LiAlSe2 in I4/mcm
functional: HSE
calculated bandgap: 3.34 eV
measured: LiAlSe2 (Pna21): band gap 3.6 eV (powder, optical band gap)

AuRh8 in I4/mmm
functional: GGA-PBEsol
mass per unit volume: 13.56 g/cm³
average nearest-neighbor distance: 2.634 Å
cell parameter a: 8.099 Å
c lattice constant: 3.809 Å
mean Au-site bond distance (CN = 12): 2.737 Å

W5Nb4 in I4/mmm, ε_[110] = +2.4%, uniaxial
functional: GGA-PBEsol
DOS near EF (about ±0.2 eV): 0.567 states/eV per atom
ΔE vs. the undeformed cell: 6.705 meV/atom
uniaxial stress (tension positive): 5.235 GPa

SnPd5Mg in P4/mmm
functional: r²SCAN
optical reflectivity at a wavelength of 589 nm: 59.34 %
optical constant n at 589 nm: 2.861
extinction coefficient at 589 nm: 3.639
optical constant n at 193 nm: 1.096
extinction coefficient at 193 nm: 1.536

Cs2I3Br in C2/m
functional: PBEsol+D3(BJ)
remark: doubtful
mh* (harmonic average over directions): 1.760 m0

ReHfSe3Te in P3m1
functional: r²SCAN+rVV10
magnetic moment: 0.29 μB per atom

Pt5PdFe3Mn in Pmm2, lattice parameters set to MnFe3PdNi5 values
functional: GGA-PBEsol
remark: doubtful
DOS near EF (about ±0.2 eV): 0.911 states/eV per atom
spin polarization P close to the Fermi level: 3.52 %
isotropic shear modulus μ (Hill approximation): 217.0 GPa
Hill-averaged Young's modulus: 574.8 GPa
largest on-site spin moment: 2.209 μB
Poisson's ratio (Voigt–Reuss–Hill average): 0.324

W3HfSe5Te3 in P3m1
functional: LDA
E_form: -0.36 eV/atom